Computed values

1. hexagonal cadmium sulfide, -2% (10-10) biaxial strain: DFT (PBEsol) volume per atom 24.4 Å³ per atom; vs experimental value: unstrained CdS (P63mc): volume 25.12 Å³/atom (diffraction)
2. SrYMg4Co2 (Amm2): DFT-LDA D(E) averaged from about 0.2 eV below to about 0.2 eV above EF 0.827 states/eV per atom
3. CeCu2Si2 (I4/mmm), at 8 GPa: r2SCAN meta-GGA relative volume change -5.527 %
4. HfZrGeSe6 (P3m1): DFT-LDA D(E) averaged from about 0.2 eV below to about 0.2 eV above EF 0.374 states/eV per atom
5. Cs2RuF6 (Fm-3m): DFT-LDA net magnetization 0.22 μB per atom
6. GaB2P3 (Imm2): DFT (PBEsol) minimum optical phonon frequency ω_min at the Γ point (imaginary modes negative) 137.1 cm⁻¹
7. YTi2Co3 (P4/mmm): MS2 calculated band gap Eg 0.00 eV
8. PrAgO3 (R-3c): SOGGA (remark: doubtful: the run may have ended in a false, metastable or unconverged electronic or spin state) net magnetization 0.00 μB per atom